Simulation summary

When In₂S₃ [C2/m] is calculated with r2SCAN meta-GGA, the bulk modulus is 49 GPa. In the lab, In2S3 (I41/amd) shows a bulk modulus of 57 GPa (powder, 300 K, synchrotron X-ray diffraction in a diamond anvil cell).
When vulcanite CuTe is calculated with HSE06+D3(BJ), the wavenumber of the lowest-lying optical phonon at the Brillouin zone centre (negative if imaginary) is 69.44 cm-1.